Simulation summary

Pt2NiCu5 (P-4m2, no. 115) was studied in PET-OMat-S (machine-learned potential), where its bulk modulus B equals 177 GPa. Cu_Ti in tetragonal SrTiO3 (1 in 8) was studied in DFT (PBEsol), where its theoretical maximum bandgap in the neighbourhood of the Fermi energy equals 1.273 eV and its theoretical electronic gap between occupied and empty levels equals 0.000 eV. As measured, SrTiO3 (perovskite, I4/mcm) has a band gap of 3.25 eV (single crystal, 8 K, time-gated photoluminescence). Ni_Ti in 1T-TiS2 (1 in 9) was studied in PET-OMat-S (machine-learned potential) (remark: doubtful: it includes the strain energy of another functional's geometry), where its substitutional energy equals 3.82 eV. Within r2SCAN meta-GGA, Y4SnSbSe2 (P2/m) is found to have an E_f of -1.61 eV per atom. B_N (next to 3 Nb and 3 Zr) in ordered Hf0.5Zr0.5NbN2 (P-6m2, no. 187) (1 in 16) was studied in BEEF-vdW, where its substitutional energy equals 1.79 eV. Within r2SCAN meta-GGA, a neutral Al vacancy (next to 4 Sb) in InAl3P2Sb2 (P3m1) (32-atom cell, from the pure elements) (remark: doubtful) is found to have a formation enthalpy of 2.48 eV. CeHg3 (P63/mmc, no. 194) was studied in DFT-LDA (remark: doubtful: it includes the strain energy of another functional's geometry), where its E_f equals -0.38 eV per atom. Within PET-OMat-S (machine-learned potential), Hf2ZrCo3 (P4/mmm, no. 123) is found to have a V/N of 15.9 Å^3/atom. Within r2SCAN+SOC, Rb2CuAuCl2Br4 (I4/mmm, no. 139) (remark: doubtful: it includes the strain energy of another functional's geometry) is found to have an E_f of -1.21 eV per atom. Within rev-vdW-DF2, In substituting for Si in Ba2Pt5Si (I4mm) (1 in 4) (remark: doubtful: it includes the strain energy of another functional's geometry) is found to have a substitutional energy of 1.60 eV. Within PET-OMat-S (machine-learned potential), Pt4NiAlCo4 (Cmmm, no. 65) is found to have a VRH shear modulus G of 91.35 GPa, a Young's modulus (Voigt–Reuss–Hill average) of 233.2 GPa, a largest normal-mode wavenumber at the simulation cell's Brillouin-zone center of 308.9 cm-1, a VRH Poisson's ratio of 0.276, a polycrystalline longitudinal sound velocity of 4.608 km/s and a transverse elastic wave velocity in the polycrystal of 2.563 km/s. N_P in Ga4Al2PAs5 (R3, no. 146) (1 in 4) was studied in r2SCAN+D3(BJ)-ATM+SOC (remark: doubtful: it includes the strain energy of another functional's geometry), where its substitutional energy equals 1.20 eV.